Crystal & Symmetry & Theory & Remark & Magnetic moment [Bohr magnetons per atom] & measured \\
\hline
Heusler Co2VGa & - & B3LYP & - & 0.50 & saturation moment per atom 0.48 μB \\
Ba3Gd2P4S16 & Pbcn, no. 60 & vdW-DF2 & in its own antiferromagnetic order & 0.00 & - \\
Ba2YCu3O7 & Pmmm, no. 47 & LAK & in its own antiferromagnetic order & 0.00 & - \\
full-Heusler Pd2HfGa & - & LAK & - & 0.00 & - \\
LaTi2Al20 & Fd-3m, no. 227 & SCAN & - & 0.01 & - \\
orthorhombic CuFe2S3 & - & PBE+U & in its own antiferromagnetic order & 0.00 & - \\
USi3 & Pm-3m & RPBE & - & 0.00 & - \\
Nb & Im-3m, no. 229 & AM05 & - & 0.00 & - \\